Calculated properties

GeO4Sn3 [R3, rhombohedral] / r²SCAN+rVV10 / volume 17.1 A^3/atom
H3TeY2 [P-3m1, trigonal] / DFT-r2SCAN / volume 15.4 A^3/atom
GeSbPSe [R3m] / r²SCAN+rVV10 / volume 23.9 A^3/atom
Cs2Hg2CdTe3S [C2/m] / DFT-r2SCAN / volume 37.9 A^3/atom
BLi [R-3m, rhombohedral] / DFT-r2SCAN / volume 11.5 A^3/atom
HgZnSnTe4 [I-4] / r²SCAN+rVV10 / volume 33.4 A^3/atom
Ir3ScTe2 [P-3m1, trigonal] / r²SCAN+D4 / volume 19.4 A^3/atom
Se2Si [I-42d, tetragonal] / r²SCAN+rVV10 / volume 25.6 A^3/atom; vs experiment: Se2Si (Ibam): volume = 28.25 Å³/atom (diffraction)